{"formula": "CoIrSi2", "sg": "P2_1", "xc": "GGA-PBEsol", "cell length a [Å]": 4.562, "unit cell dimension b [Å]": 4.594, "c-axis length [Å]": 4.579, "crystallographic density Dx [g/cc]": 10.63, "average nearest-neighbor distance ⟨dNN⟩ [Å]": 2.356, "β angle of the conventional unit cell [°]": 90.06}
{"formula": "alpha-germanium(IV) nitride", "case": "+3% biaxial strain in the (11-20) plane, other dimensions held", "xc": "CHGNet 0.3.0 (machine-learned potential)", "strain energy [meV per atom]": 18.94, "average in-plane normal stress (+ tensile, − compressive) [GPa]": 7.363}
{"formula": "indium(II) telluride", "case": "2D slab, on the lattice of InSe", "xc": "GGA-PBEsol", "electron affinity χ [eV]": 3.74}
{"formula": "PdCoMn2", "sg": "P4/mmm", "xc": "r²SCAN", "average volume per atom [A^3/atom]": 13.4}
{"formula": "divanadium nitride", "sg": "R-3m", "xc": "r²SCAN", "DOS near EF (about ±0.2 eV) [states/eV per atom]": 0.747, "average electron speed at the Fermi level [10⁵ m/s]": 3.189}
{"formula": "Cr4InAuS8", "sg": "F-43m", "case": "no spin", "xc": "r²SCAN", "calculated bandgap [eV]": 0.92}
{"formula": "niobia", "sg": "I4/mmm", "xc": "GGA-PBEsol", "cell length a [Å]": 5.230, "c-axis length [Å]": 9.613, "crystallographic density Dx [g/cc]": 3.357, "average nearest-neighbor distance ⟨dNN⟩ [Å]": 1.905, "lab value": "Nb2O5 (phase not stated): density = 4.568 g/cm³ (single crystal, specific gravity, crystals from hydrosulphate fusion)"}
{"formula": "4H-SiC", "sg": "P63mc", "case": "-2.4% biaxial strain in the (0001) plane", "xc": "GFN1-xTB (tight binding)", "average volume per atom [A^3/atom]": 10.9, "lab value": "unstrained SiC (R3m): volume = 10.35 Å³/atom (diffraction)"}
{"formula": "HgCdSSe", "sg": "R3m", "xc": "HSE", "calculated bandgap [eV]": 0.73}
{"formula": "AlMoCoTi", "sg": "F-43m", "xc": "GGA-PBEsol", "remark": "doubtful", "average electron speed at the Fermi level [10⁵ m/s]": 2.374}
{"formula": "Al6Ir5Rh", "sg": "P4/mmm", "xc": "r²SCAN", "average volume per atom [A^3/atom]": 13.4}
{"formula": "VTe2", "case": "sheet, +2% biaxial strain in its plane", "xc": "GGA-PBEsol", "remark": "doubtful", "strain energy [meV per atom]": 4.813}
{"formula": "W2InCuO8", "sg": "P2", "xc": "GGA-PBEsol", "crystallographic density Dx [g/cc]": 8.115, "average nearest-neighbor distance ⟨dNN⟩ [Å]": 1.899, "cell length a [Å]": 4.779, "unit cell dimension b [Å]": 5.789, "c-axis length [Å]": 4.986, "β angle of the conventional unit cell [°]": 91.21}
{"formula": "germanium(IV) iodide", "sg": "P-43m", "xc": "rev-vdW-DF2", "average volume per atom [A^3/atom]": 43.1, "lab value": "GeI4 (Pa-3): volume = 42.02 Å³/atom (diffraction)"}
{"formula": "Ti3SrBa2O9", "sg": "P-3m1", "xc": "rigid-ion Morse (force field)", "K0 [GPa]": 164}
{"formula": "B-tantalum(V) oxide", "xc": "r²SCAN", "cell length a [Å]": 12.85, "unit cell dimension b [Å]": 4.873, "c-axis length [Å]": 5.542, "crystallographic density Dx [g/cc]": 8.713, "average nearest-neighbor distance ⟨dNN⟩ [Å]": 1.896, "β angle of the conventional unit cell [°]": 103.8, "lab value": "a = 12.785, b = 4.854, c = 5.528 Å (X-ray powder diffraction, on the paper's own axes); Ta2O5 (rhombic): density = 8.2 g/cm³"}
{"formula": "NiCu", "sg": "Pmmn", "xc": "GGA-PBE", "DOS near EF (about ±0.2 eV) [states/eV per atom]": 0.971, "average electron speed at the Fermi level [10⁵ m/s]": 2.320, "near-EF spin polarization [%]": -46.89, "maximum atom-resolved spin moment [Bohr magnetons]": 0.308}
{"formula": "NbTa2Si6", "sg": "C222", "case": "+2% biaxial strain in the (001) plane", "xc": "WC", "remark": "doubtful: the average over energy may be far from the value at the Fermi level itself, and can even change the other way", "DOS near EF (about ±0.2 eV) [states/eV per atom]": 0.355}
{"formula": "TiSiC2", "sg": "P-4m2", "xc": "LDA", "remark": "without LO-TO splitting", "highest optical phonon frequency at Γ [cm^-1]": 775}
{"formula": "wurtzite lithium fluoride", "xc": "GLLB-SC", "calculated minimum direct band gap [eV]": 13.59, "lab value": "LiF (NaCl structure, Fm-3m): band gap = 13.6 eV"}
{"formula": "K2ClBr", "sg": "R-3m", "case": "+2.25% biaxial strain in the (0001) plane", "xc": "GGA-PBEsol", "cell length a [Å]": 4.605, "c-axis length [Å]": 21.56, "crystallographic density Dx [g/cc]": 2.435, "average nearest-neighbor distance ⟨dNN⟩ [Å]": 3.185, "minimum distance from Br to its nearest neighbors [Å]": 3.259, "maximum distance from Br to its first-shell neighbors [Å]": 3.259}
{"formula": "Al4ScYN6", "sg": "Cm", "case": "+1.5% biaxial strain in the (001) plane, other dimensions held", "xc": "SCAN", "calculated minimum direct band gap [eV]": 2.146}
{"formula": "Si3Sn", "sg": "P-4m2", "case": "-1.6% biaxial strain in the (001) plane", "xc": "MACE-MPA-0 (machine-learned potential)", "average volume per atom [A^3/atom]": 23.6}
{"formula": "La2ScAlO6", "sg": "P4/mmm", "xc": "GGA-PBEsol", "crystallographic density Dx [g/cc]": 6.222, "average nearest-neighbor distance ⟨dNN⟩ [Å]": 2.067, "cell length a [Å]": 3.925, "c-axis length [Å]": 7.720, "mean Sc-site bond distance (CN = 6) [Å]": 1.991}